First-principles data

Crystal, Space group, System, lab value, Theory, Remark, Result
Sr2MnSeO6, "I4/m, No. 87", -, -, r2SCAN, not the ground state, net spin moment 0.30 Bohr magnetons per atom
ZrCoAs, F-43m, -2.4% biaxial strain in the (001) plane, -, LDA, -, total energy per atom referenced to zero strain 21.27 meV atom⁻¹; mean in-plane stress (negative in compression) -9.332 GPa
sodium niobate, "P4mm, No. 99", -, "NaNbO3 (Pbcm): smallest direct gap = 4.45 eV (295 K, spectroscopic ellipsometry)", M06-SX, -, calculated Eg (direct) 4.717 eV; median optical transition energy E_med 8.180 eV
NbNiSn, "F-43m, No. 216", -, -, PBEsol, -, room-temperature resistivity 68.1 μΩ cm
Nb2MoZn, "P4/mmm, No. 123", "uniaxial [110] strain of -2.25%, laterally clamped", -, BEEF-vdW, doubtful, Fermi-surface average of vF 4.095 10⁵ m/s
TaMo2S5Se, P3m1, -, -, r2SCAN+D3(BJ), -, formation energy -1.07 eV per atom
Sc2InAl2GaN6, "Pm, No. 6", -, -, SOGGA, -, Sc2InGa3N6–Sc2InAl3N6 mixing energy (Pm endmembers as reference) 9.113 meV atom⁻¹
lithiowodginite (LiTa3O8), -, -, -, r2SCAN, -, calculated VBM–CBM gap 3.93 eV
SnZr3CGe3, "P3m1, No. 156", -, -, PBEsol, -, lowest zone-centre optic mode frequency (negative when imaginary) -74.02 cm⁻¹
LiAgIn2S4, "I-4, No. 82", -, -, PBEsol, -, formation energy -0.70 eV per atom
herzenbergite (tin monosulfide), -, -3% isotropic strain within the (001) plane, "unstrained SnS (orthorhombic, Pnma): smallest direct gap = 1.3 eV (bulk)", HSE06, -, calculated Eg (direct) 1.553 eV; total energy per atom referenced to zero strain 5.853 meV atom⁻¹; mean in-plane stress (negative in compression) -1.289 GPa
Pd3Hf, Pm-3m, -, -, PBEsol, -, GH 96.09 GPa; Young's modulus E in the Hill approximation 249.6 GPa; elastic stiffness constant C11 305.6 GPa; elastic stiffness constant C12 157.1 GPa; elastic stiffness constant C44 114.2 GPa; maximum zone-centre phonon frequency ω_max of the modelled cell 230.1 cm⁻¹
CsRbCaBrI3, "Imm2, No. 44", -, -, TPSS, -, cell volume per atom 48.9 Å3/atom
PdMn7, "Fm-3m, No. 225", -, -, PBEsol, "doubtful: the cells may be in different spin or electronic states, so their differences needn't come from the stated change", net spin moment 0.13 Bohr magnetons per atom
ordered Cd0.5Zn0.5S, "P3m1, No. 156", +2% isotropic strain within the (0001) plane, -, PBEsol, -, total energy per atom referenced to zero strain 5.444 meV atom⁻¹; mean in-plane stress (negative in compression) 2.148 GPa
TaPd2Al, P4/mmm, +1% biaxial strain in the (001) plane, -, HISS+SOC, without LO-TO splitting, highest optical phonon frequency at Γ 288 cm⁻¹